Q: What does r2SCAN give for NbWTi2O8 [No. 6] (biaxially strained by -1.5% in the (001) plane)?
A: The cell volume per atom is 10.8 Å³/atom.

Task: estimate the PBE+D3(BJ) result for CuMgSe2 [No. 187].
Answer: cell volume per atom 22.7 Å³/atom

Task: estimate the PET-OMat-S (machine-learned potential) result for Pt3Ag [No. 65] (-0.5% uniaxial deformation along [001]).
Answer: cell volume per atom 15.9 Å³/atom
In the lab, unstrained Pt3Ag (Pm-3m) shows a volume of 14.83 Å³/atom (diffraction).

Task: estimate the LDA result for rocksalt titanium carbide.
Answer: cell volume per atom 9.7 Å³/atom
Measurements on it find a volume of 10.13 Å³/atom (diffraction).

Q: What does PET-OMAD-S (machine-learned potential) give for HfTiGe2 [No. 65]?
A: The cell volume per atom is 17.0 Å³/atom.

Q: What does PBEsol give for Lu4IrCuZn2 [No. 166]?
A: The cell volume per atom is 19.2 Å³/atom.

Task: estimate the LDA result for Ge2BiSb3Te8 [Cm] (at 3 GPa).
Answer: cell volume per atom 27.7 Å³/atom

Q: What does PET-MAD-S 1.6 (machine-learned potential) give for Ga2NAs [No. 156] (at 5 GPa)?
A: The cell volume per atom is 16.0 Å³/atom.